ordered Ta0.5Nb0.5C (P2/m), ordered, space group P4/mmm; PBEsol; volume: 11 Å³/atom
C23H25NO4 (P-1), under 2 GPa pressure; r²SCAN+D3(BJ); volume: 8 Å³/atom; vs measured: C23H25NO4 (P-1) at ambient pressure: volume 9.66 Å³/atom (173 K, diffraction)
Pb1 S1 Se3 Zn3 (Pmm2), under uniaxial strain of +0.5% in the [010] direction; PBEsol; volume: 25 Å³/atom
Mo3 O12 Re1 (Im-3m); PET-OMat-S (machine-learned potential); volume: 14 Å³/atom
B2 Ge1 Mg1 O6 (R-3), under 4 GPa pressure; r2SCAN; volume: 8 Å³/atom
Ag1 Al2 Co1 (Fm-3m), under 7.5 GPa pressure; PET-OMat-S (machine-learned potential); volume: 13 Å³/atom
Ni1 Pd6 Zn1 (P4/mmm); MACE-MPA-0 (machine-learned potential); volume: 15 Å³/atom
Ag1 Cu4 Pt1 Sn2 (Pmm2); r2SCAN; volume: 15 Å³/atom
Br6 Cs1 Os1 (R-3m), under 1 GPa pressure; r2SCAN; volume: 35 Å³/atom
ordered GaSe0.75S0.25 (P3m1); PET-OMat-S+D3(BJ) (machine-learned potential); volume: 24 Å³/atom
Ba2 O6 Ru1 Sr1 (R-3); PBEsol; volume: 15 Å³/atom
Co3Ni2Cu (C2/m); SevenNet-0 (machine-learned potential); volume: 11 Å³/atom
Ge2 Pd3 Pt1 (P-6m2); PET-OMat-S (machine-learned potential); volume: 15 Å³/atom
GaCuS2 (R-3m); HSE06; volume: 19 Å³/atom; vs measured: GaCuS2 (I-42d): volume 18.75 Å³/atom (diffraction)
Hg4 Pb1 S3 Se2 (Imm2); r2SCAN; volume: 29 Å³/atom
Co3 Ni1 Ru3 (R3m); PET-OMat-S (machine-learned potential); volume: 12 Å³/atom